Computed values

crystal	symmetry	case	method	remark	result	lab value
hexagonal Co2Ru3Mo	P-6m2	-	SevenNet-0 (machine-learned potential)	-	bulk modulus K 249 GPa	-
monoclinic ZrLi2Se3	C2/m	-	PET-OMAD-S (machine-learned potential)	-	bulk modulus K 40 GPa	-
orthorhombic RuTa5	Cmmm	-	HISS	-	density of states within about 0.2 eV of the Fermi energy 0.712 states/eV per atom	-
rhombohedral ScZnAsSe	R3m	-	RPA@r2SCAN	-	formation energy per atom -0.89 eV per atom	-
Nb2BAs	P63/mmc	-	HISS	-	calculated bandgap 0.00 eV	-
zircon-type VYO4	-	-	PBEsol	without LO-TO splitting	highest phonon wavenumber at q = 0 (without LO–TO splitting) 899 cm^-1	highest zone-centre phonon = 891 cm⁻¹ (powder, FT-Raman)
tetragonal Sn2Pd2Sr	I4/mmm	-	PET-OMAD-S (machine-learned potential)	without LO-TO splitting	highest phonon wavenumber at q = 0 (without LO–TO splitting) 185 cm^-1	-
AuAlSeS	Pma2	-	r2SCAN+rVV10+SOC	-	mh* (harmonic average over directions) 0.313 m0; ΔH_mix relative to AuAlS2 (Pccm) and AuAlSe2 (Pccm) 1.815 meV atom⁻¹	-
hexagonal CuZnP	P-62m	-	LDA	-	density of states within about 0.2 eV of the Fermi energy 0.302 states/eV per atom	-
hexagonal Zr3Y	P-6m2	-	HSE06	-	lowest Γ-point phonon frequency excluding acoustic modes (imaginary reported as negative) 77.24 cm^-1	-
GeSbSe3	R-3	-	PET-OMat-S+D3(BJ) (machine-learned potential)	-	lowest Γ-point phonon frequency excluding acoustic modes (imaginary reported as negative) 36.16 cm^-1	-
orthorhombic VNbO5	Ama2	+3.6% (001) biaxial strain, out-of-plane dimension fixed	PBEsol	without LO-TO splitting	highest phonon wavenumber at q = 0 (without LO–TO splitting) 998 cm^-1	-
TaNb3Ni2	Amm2	-	r2SCAN	-	formation energy per atom -0.10 eV per atom	-
orthorhombic Al3InP4	Amm2	at a pressure of 3 GPa	vdW-DF3-opt2	-	calculated min. direct gap 1.397 eV	-
La2RuPd	Fm-3m	-	HSE12	-	density of states within about 0.2 eV of the Fermi energy 0.459 states/eV per atom; average Fermi velocity 5.105 10⁵ m/s	-
cubic AlCu4Y	F-43m	-	MS2	doubtful: it includes the strain energy of another functional's geometry	formation energy per atom -0.30 eV per atom	-